Computed values

tetragonal PbWO₄ in I4₁/amd by r2SCAN meta-GGA => volume 17.3 Å³ per atom [observed: PbWO4 (I41/a): volume = 14.91 Å³/atom (1 K, diffraction)]
monoclinic SbGaAl₂N₄ in Pm by DFT (PBEsol) => mean distance from the Sb site to its 4 nearest neighbours 2.200 Å
hexagonal Ba₃P in P6₃/mcm by DFT (PBEsol) (remark: without LO-TO splitting) => top optical phonon 251 cm⁻¹
cotunnite-type SrH₂ by WC => calculated smallest direct gap 3.759 eV
monoclinic WO₃ in P2₁/c by DFT (PBEsol) => volume 13.6 Å³ per atom [observed: WO3 (P4/nmm): volume = 13.83 Å³/atom (diffraction)]
CoPtNi2Si4 in Pm by DFT (PBE) => calculated band gap 0.00 eV
MnFeCo4Ni2 in P3m1, +1% biaxial strain in the (0001) plane by DFT (PBEsol) => volume 10.5 Å³ per atom
tetragonal Sr₂ScNbO₆ in P4/mmm by DFT (PBEsol) => energy of formation -3.18 eV per atom
hexagonal Mn₄SiO₇ in P6₃ by r2SCAN meta-GGA => largest spin moment on one atom 4.500 μB
perovskite TlMnF₃, +0.75% uniaxial strain along [001] by TPSS (remark: doubtful) => mean electron mass 0.48 electron masses
hexagonal ZrC in P6₃mc by WC => calculated band gap 0.00 eV
tetragonal V₁₃Cu₃ in P4/mmm by DFT (PBEsol) => density of states within about 0.4 eV of the Fermi level 1.225 states/eV per atom
orthorhombic SnPbHf₂O₆ in Amm2 by mBJ => calculated band gap 2.64 eV
wurtzite CdSe by DFT (PBE) => calculated smallest direct gap 0.651 eV [observed: band gap = 1.8 eV (hexagonal)]
cubic CoNi₃Si₈ in Pm-3m, +1% biaxial strain in the (001) plane by revPBE => calculated band gap 0.00 eV
cubic MnCoAgSn in F-43m, -1.6% uniaxial strain along [111] by DFT (PBEsol) => density of states within about 0.2 eV of the Fermi level 0.803 states/eV per atom, mean Fermi velocity 3.668 10⁵ m/s, spin polarisation near the Fermi level -36.98 %, largest spin moment on one atom 3.425 μB
In3AlGa2N6 in P31m, +3% uniaxial strain along [0001], other dimensions held by PBE0@PBE => calculated smallest direct gap 1.986 eV
Cr2AlBi in P21, +1% biaxial strain in the (001) plane by DFT-LDA => density of states within about 0.2 eV of the Fermi level 1.096 states/eV per atom, spin polarisation near the Fermi level 31.07 %, largest spin moment on one atom 0.923 μB, energy relative to the unstrained cell 1.633 meV/atom, mean in-plane stress, positive in tension 1.849 GPa
tetragonal HfTiZr₂O₈ in P-42m, +3% uniaxial strain along [001], other dimensions held by GW (G0W0@PBE) => calculated smallest direct gap 4.890 eV
In2AlP2Sb in I-4m2 by HSE06@PBE => calculated band gap 0.89 eV
tetragonal BeCd₃O₄ in I-42m, on the lattice of BeZn3O4 by DFT (PBEsol) => mean distance to the nearest neighbour 1.713 Å, mean distance from the Cd site to its 4 nearest neighbours 2.042 Å
MgZnGa4O8 in F-43m, +2.4% biaxial strain in the (110) plane by DFT (PBE) (remark: doubtful) => hole mass (harmonic mean over directions) 2.019 m_e
orthorhombic YCuOS in Pmm2, +0.8% biaxial strain in the (001) plane by r2SCAN meta-GGA => volume 17.2 Å³ per atom
CoNi3 in Cmmm by MEAM (force field) => lowest optical phonon at the zone centre (negative if imaginary) 162.9 cm⁻¹